Computed values

PbSi5Ge6 (P3m1), +1% uniaxial strain along [0001] / DFT-PBE / D(E) averaged from about 0.4 eV below to about 0.4 eV above EF 0.134 states/eV per atom / E_strained − E_unstrained 0.631 meV/atom / σ_uniaxial (tensile > 0) 0.969 GPa
orthorhombic TiNiSi, -2% biaxial strain in the (001) plane / DFT (LDA) / D(E) averaged from about 0.4 eV below to about 0.4 eV above EF 0.478 states/eV per atom / E_strained − E_unstrained 11.48 meV/atom / mean biaxial stress (tension positive) -7.723 GPa
Nb3Ti2Ge3 (P6_3/mcm) / DFT-PBEsol / D(E) averaged from about 0.4 eV below to about 0.4 eV above EF 0.880 states/eV per atom
Cu8S7Se (P3m1) / RPBE / D(E) averaged from about 0.4 eV below to about 0.4 eV above EF 0.726 states/eV per atom
NiGe2 (Cmce), -2% biaxial strain in the (001) plane / rVV10 / D(E) averaged from about 0.4 eV below to about 0.4 eV above EF 0.359 states/eV per atom
MoTiSe3Te (P2_1/m) / DFT (LDA) / D(E) averaged from about 0.4 eV below to about 0.4 eV above EF 0.360 states/eV per atom
Ta3Nb5N8 (P3m1), +3% biaxial strain in the (0001) plane, other dimensions held / DFT (r2SCAN) / D(E) averaged from about 0.4 eV below to about 0.4 eV above EF 0.090 states/eV per atom / E_strained − E_unstrained 47.29 meV/atom / mean biaxial stress (tension positive) 21.94 GPa
CdSnCu2Se4 (C2) / PBE+D3(BJ) / D(E) averaged from about 0.4 eV below to about 0.4 eV above EF 0.474 states/eV per atom
Mo3ReS8 (P-6m2), -4.5% uniaxial strain along [1-100] / PBE+D3(BJ) / D(E) averaged from about 0.4 eV below to about 0.4 eV above EF 0.234 states/eV per atom / E_strained − E_unstrained 22.17 meV/atom / σ_uniaxial (tensile > 0) -9.648 GPa
CoAl (R-3m), no spin / BLYP / D(E) averaged from about 0.4 eV below to about 0.4 eV above EF 1.080 states/eV per atom / E − E(FM start) 33.65 meV per Co atom
Pd3Ni4Ge4Si (I4mm) / DFT-PBEsol / D(E) averaged from about 0.4 eV below to about 0.4 eV above EF 0.416 states/eV per atom
Nb3Mn8Al (P3m1), -3% biaxial strain in the (0001) plane / DFT-PBE / D(E) averaged from about 0.4 eV below to about 0.4 eV above EF 1.197 states/eV per atom / mean biaxial stress (tension positive) -11.09 GPa
PdNi7Ge4Si4 (Pm), +2.25% biaxial strain in the (001) plane / DFT-PBEsol / D(E) averaged from about 0.4 eV below to about 0.4 eV above EF 0.352 states/eV per atom
Ru2RhCo (Pmm2), +2% biaxial strain in the (001) plane / DFT-PBEsol / D(E) averaged from about 0.4 eV below to about 0.4 eV above EF 1.228 states/eV per atom / maximum local spin moment 1.229 μ_B / mean biaxial stress (tension positive) 11.09 GPa
Fe9CoPd2 (P4/mmm) / DFT-PBEsol / D(E) averaged from about 0.4 eV below to about 0.4 eV above EF 0.847 states/eV per atom / DOS spin polarization near EF -43.20 % / maximum local spin moment 2.810 μ_B
Sc2Mo4Al3C3 (Cmcm), +1.6% biaxial strain in the (001) plane / DFT-PBE / D(E) averaged from about 0.4 eV below to about 0.4 eV above EF 0.600 states/eV per atom / E_strained − E_unstrained 5.752 meV/atom / mean biaxial stress (tension positive) 4.204 GPa
MnB2 (P6/mmm), +1.6% biaxial strain in the (0001) plane / DFT-PBE / D(E) averaged from about 0.4 eV below to about 0.4 eV above EF 0.247 states/eV per atom / maximum local spin moment 2.272 μ_B [measured: unstrained MnB2 (P6/mmm): ordered moment = 2.6 μB (powder, for Mn, neutron diffraction)]
ordered ReSe0.75Te1.25 (P3m1) / DFT-PBE / D(E) averaged from about 0.4 eV below to about 0.4 eV above EF 0.745 states/eV per atom / DOS spin polarization near EF 25.04 % / maximum local spin moment 0.724 μ_B
LiAg2Al (P4/mmm), P4/mmm order with 67% unlike pairs / DFT (LDA) (remark: doubtful) / D(E) averaged from about 0.4 eV below to about 0.4 eV above EF 0.238 states/eV per atom
Ti5MoN6 (C2/m) / DFT (LDA) / D(E) averaged from about 0.4 eV below to about 0.4 eV above EF 0.451 states/eV per atom
CoFe (P-1) / DFT-PBE / D(E) averaged from about 0.4 eV below to about 0.4 eV above EF 0.885 states/eV per atom / DOS spin polarization near EF -57.66 % / maximum local spin moment 2.588 μ_B / relative energy vs. P21/m ordering -1.919 meV/atom [measured: Fe0.5Co0.5 (B2, Pm-3m): ordered moment = 3 μB (for Fe, ordered alloy, approximate value, polarised neutron diffraction)]
TaMo3S4Se4 (P3m1), +1% biaxial strain in the (0001) plane / GFN1-xTB (tight binding) (remark: doubtful: it relaxed to a cell whose proportions differ from the given one's by over 8%) / D(E) averaged from about 0.4 eV below to about 0.4 eV above EF 0.274 states/eV per atom / E_strained − E_unstrained 2.074 meV/atom / mean biaxial stress (tension positive) 1.699 GPa
TaNb2Ru9 (Cmmm) / DFT-PBEsol / D(E) averaged from about 0.4 eV below to about 0.4 eV above EF 1.114 states/eV per atom
CoPdSi4 (I41/amd) / DFT-PBEsol / D(E) averaged from about 0.4 eV below to about 0.4 eV above EF 0.214 states/eV per atom